DFT results

| Compound | Space group | Case | expt. | Method | Remark | Volume [Å³/atom] |
|---|---|---|---|---|---|---|
| ordered LuTe$_{0.5}$S$_{0.5}$ | R$\bar{3}$m, rhombohedral | - | - | optB88-vdW | - | 23 |
| CdSe | P3121 | - | CdSe (P63mc): volume 28.05 Å³/atom (diffraction) | PET-MAD-S 1.6 (machine-learned potential) | - | 25 |
| CsRb2CeCl6 | R3 | - | - | PBE0 | - | 40 |
| BaPdSi$_3$ | I4mm, tetragonal | - | - | AM05 | - | 19 |
| Ta$_2$V$_2$CN$_3$ | Pmm2, orthorhombic | - | - | r2SCAN meta-GGA | - | 10 |
| Ca$_2$SnS$_3$ | P$\bar{3}$m1, trigonal | - | - | DFT (PBEsol) | - | 23 |
| GeSn$_2$Te$_2$Se | C2, monoclinic | - | - | PET-OMat-S (machine-learned potential) | - | 30 |
| Sc$_3$Ni$_6$Zn$_2$In | Immm, orthorhombic | - | - | DFT (PBEsol) | - | 14 |
| CoC$_2$N$_2$S$_2$ | P$\bar{1}$, triclinic | - | CoC2N2S2 (C2/m): volume 16.72 Å³/atom (300 K, diffraction) | r²SCAN+rVV10 | - | 15 |
| ordered K$_{0.5}$Na$_{0.5}$SnBr$_3$ | R3, rhombohedral | - | - | r2SCAN meta-GGA | - | 37 |
| CdMg$_2$S$_2$Se | Imm2, orthorhombic | - | - | r²SCAN+D4 | - | 24 |
| SrSb$_3$ | C2/m, monoclinic | - | - | r2SCAN meta-GGA | - | 34 |
| PdCuIn$_2$ | Fm$\bar{3}$m, cubic | - | - | DFT-LDA | - | 16 |
| ordered Ge$_{0.3}$Si$_{0.7}$ | R3m, rhombohedral | - | - | DFT (PBEsol) | - | 21 |
| PSe$_2$S$_3$F | P1, triclinic | - | - | BEEF-vdW | doubtful: it relaxed to a cell whose proportions differ from the given one's by over 8% | 29 |
| SnPtS2Se2 | P-3m1 | +1% biaxial strain in the (0001) plane | - | rVV10 | - | 23 |
| ZnInAsSe | R3m, rhombohedral | (0001) biaxial strain, ε = -1% | - | DFT (PBEsol) | - | 25 |
| A15 Nb$_3$Au | - | (110) biaxial strain, ε = +1% | unstrained Nb3Au (Pm-3n): volume 17.56 Å³/atom (diffraction) | DFT (PBEsol) | - | 17 |
| Ni$_3$PdSi$_8$ | Pm$\bar{3}$m, cubic | - | - | HSE06 hybrid DFT | - | 14 |
| MgScCu$_2$ | Fm$\bar{3}$m, cubic | (111) biaxial strain, ε = +1% | - | OFR2 | - | 16 |
| antiperovskite La$_3$InO | Pm$\bar{3}$m, cubic | - | - | SevenNet-l3i5 (machine-learned potential) | - | 27 |
| zinc-blende aluminum phosphide | - | (110) biaxial strain, ε = +1% | - | r2SCAN meta-GGA | - | 21 |
| Sr$_2$Mn$_2$OSe$_2$F$_2$ | I4/mmm, tetragonal | at a pressure of 12 GPa | - | HSE06 hybrid DFT | - | 16 |
| ZrSiC2 | R3m | - | - | DFT (PBEsol) | - | 13 |